RbMnAs (P4/nmm): calculated and measured properties

Lattice constant a: expt.: 4.426 Å (288.3 K, neutron powder diffraction); 4.4 Å (powder, 10.6 K, neutron diffraction) | calculated: DFT (PBEsol) 4.059 Å
Lattice constant c: expt.: 8.108 Å (288.3 K, neutron powder diffraction); 8.064 Å (powder, 10.6 K, neutron diffraction) | calculated: DFT (PBEsol) 11.33 Å
Volume: expt.: 26.02 Å³/atom (diffraction) | calculated: DFT (r2SCAN) 26.83 Å³/atom; hybrid DFT (HSE06) 27.71 Å³/atom; r²SCAN+rVV10 26.05 Å³/atom